ErRhGe (Pnma), (101) surface / r2SCAN meta-GGA / WF: 3.11 eV
InGa<sub>8</sub>Al<sub>7</sub>As<sub>8</sub>P<sub>8</sub> (P1, No. 1) / r2SCANh / V/N: 21.8 Å3/atom
TiNb3O6 (R-3) / r2SCAN+rVV10 / heat of formation: -2.82 eV per atom
YInSe<sub>3</sub> (R3m, No. 160) / r2SCAN+rVV10 / bulk elastic modulus: 36 GPa
CeIn3 (Pm-3m), (111) surface / r2SCAN meta-GGA / specific surface energy: 0.80 J/m^2
chalcopyrite copper gallium ditelluride / an optimally tuned hybrid (PBE-based) / tuned amount of Fock exchange in the short range: 28.1 % / spread of the WF selected for tuning: 7.13 Å²
β1-Cu<sub>3</sub>Al (Fm-3m, No. 225) / r2SCAN meta-GGA / heat of formation: -0.18 eV per atom; vs lab value: Cu3Al (phase not stated): formation enthalpy = -16.8 kcal/mol (298 K)
Hg15Cd16IrO16Se16 (P1) / r2SCAN meta-GGA / density: 7.91 g/cc / E<sub>compound</sub> − E<sub>competing</sub> phases: 148 meV/atom / E<sub>coh</sub>: 2.44 eV per atom / density of states at the Fermi energy: 0.05 per eV per atom
FeCo<sub>6</sub>Ga<sub>3</sub> (P2<sub>1</sub>/m, No. 11), (10-2)-oriented surface / r2SCAN meta-GGA / WF: 4.75 eV
ScTi<sub>2</sub>N<sub>3</sub> (Immm, No. 71), (010)-oriented surface / r2SCAN meta-GGA / WF: 2.46 eV
K2SiSe3 (P-1) / HSE06 hybrid DFT / calculated minimum vertical gap between the valence and conduction bands: 3.19 eV
Nb3Ni3Ga2 (Cmcm), (010) surface, no spin / r2SCAN meta-GGA / specific surface energy: 2.14 J/m^2
Cu<sub>2</sub>HgSiS<sub>4</sub> (Pmn2<sub>1</sub>, No. 31), (010)-oriented surface / r2SCAN+rVV10 / ionization energy: 5.33 eV
barium chromate(V) (Ba<sub>3</sub>Cr<sub>2</sub>O<sub>8</sub>) (R-3m, No. 166) / r2SCAN meta-GGA / V/N: 15.7 Å3/atom; vs lab value: volume = 15.68 Å³/atom (296 K, diffraction)
Pb<sub>3</sub>(SeO<sub>3</sub>)<sub>2</sub>I<sub>2</sub> (C2/c, No. 15) / r2SCAN meta-GGA / heat of formation: -1.04 eV per atom
TaPt<sub>2</sub>Cu (Pmmn, No. 59) / r2SCAN meta-GGA / magnetic moment: 0.00 μB per atom